Co2As2O7 (P-1): theory against experiment

Volume. Calculations give 11.85 Å³/atom with r2SCAN+U. Experiment gives 11.81 Å³/atom (295 K, diffraction).